Crystal  Symmetry  Case  measured  Method  Computed band gap [eV]
Hg₃SnMg₂Se₃Te₃  Cm  -  -  HISS  1.57
GeSi3  P2/m  -1% biaxial strain in the (010) plane  -  M11-L  0.72
SnMn₃N antiperovskite  -  -  -  HSEsol  0.00
cadmium silicon diphosphide chalcopyrite  -  ε_[110] = +2.4%, uniaxial  unstrained CdSiP2 (I-42d): band gap 2.2 eV  LDA  1.05
AlB2-type TiB2  P6/mmm  -2.25% uniaxial strain along [11-20]  unstrained TiB2 (P6/mmm): band gap 0 eV (a metal, no gap)  PBEsol  0.00
theta-TaN  P-6m2  +1.5% biaxial strain in the (10-10) plane  unstrained TaN (ε, hexagonal B35): band gap 0 eV (a metal, no gap)  HSE06  0.00
Ta2WMoC4  P3m1  on the lattice of Ta2WMoN4  -  PBEsol  0.00
AuCuI₂  P4̄m2  -  -  rSCAN  0.63
HgCs₂ClBr₃  Immm  -  -  RS-DDH  3.13
HgCuAuGeS₄  I4̄  -  -  LDA  0.00
PdSrSi₃  I4mm  -  -  HSE06  0.00
Ga₂Li₂S₃Se  C2  -  -  LDA  2.80